Calculations on K2Fe7O10 (space group P1) with r²SCAN+U yield a largest atomic moment of 3.69 μB, a magnetisation of 0.18 T and a lead of parallel spins over the best other order of -176 meV per magnetic atom.
Calculations on MnPt3O7 (space group R-3, No. 148) with r²SCAN+U+rVV10 yield a largest atomic moment of 3.99 μB, a magnetisation of 0.00 T and a lead of parallel spins over the best other order of -11.1 meV per magnetic atom.
Calculations on CsMn2PSe (space group I4mm, No. 107) with r²SCAN+rVV10 yield a largest atomic moment of 3.90 μB, a magnetisation of 0.00 T and a lead of parallel spins over the best other order of -449 meV per magnetic atom.
With r²SCAN+U+rVV10, we obtain for VF4 (space group Fdd2, No. 43) a largest atomic moment of 0.76 μB, a magnetisation of 0.00 T and a lead of parallel spins over the best other order of -3 meV per magnetic atom.
Measurements on LiMnO2 (Pmmn) find an ordered moment of 3.69 μB (for Mn, at 11 K, by neutron diffraction, on a powder). Calculations on LiMnO2 (space group P21) with r²SCAN+U+rVV10 yield a largest atomic moment of 3.29 μB, a magnetisation of 0.00 T and a lead of parallel spins over the best other order of -63.2 meV per magnetic atom.
Calculations on Sr2CuNiO4 (space group I4/mmm, No. 139) with r²SCAN+U yield a largest atomic moment of 0.59 μB, a magnetisation of 0.11 T, a size of the spin polarisation at Fermi level of 14 % and a lead of parallel spins over the best other order of 131 meV per magnetic atom.
Calculations on La6CoSi3 (space group C2/m) with DFT (r2SCAN) yield a largest atomic moment of 1.34 μB and a lead of parallel spins over the best other order of -8 meV per magnetic atom.
With r²SCAN+U, we obtain for MgVO3 (space group Cc, No. 9) a largest atomic moment of 0.77 μB, a magnetisation of 0.24 T and a lead of parallel spins over the best other order of 7 meV per magnetic atom.
With DFT (PBE), we obtain for NiTa3O8 (space group Amm2, No. 38) a largest atomic moment of 0.92 μB, a magnetisation of 0.08 T, a size of the spin polarisation at Fermi level of 96 % and a lead of parallel spins over the best other order of 1 meV per magnetic atom.
As measured, Mn2Au (I4/mmm) has an ordered moment of 4.56 μB (single crystal, for Mn, 295 K, single-crystal neutron diffraction). Calculations on Mn2Au (space group P6_222, No. 180) with DFT (PBE) yield a largest atomic moment of 3.52 μB, a magnetisation of 0.00 T, a size of the spin polarisation at Fermi level of 0.0 % and a lead of parallel spins over the best other order of -315 meV per magnetic atom.
With DFT (r2SCAN), we obtain for ThMgAl (space group I4/mmm, No. 139) a largest atomic moment of 0.11 μB, a magnetisation of 0.05 T, a size of the spin polarisation at Fermi level of 23 % and a lead of parallel spins over the best other order of 10 meV per magnetic atom.
With DFT (r2SCAN), we obtain for ScTiO3 (space group R-3, No. 148) (remark: the magnetic order is undecided) a largest atomic moment of 0.61 μB, a magnetisation of 0.21 T and a lead of parallel spins over the best other order of 1 meV per magnetic atom.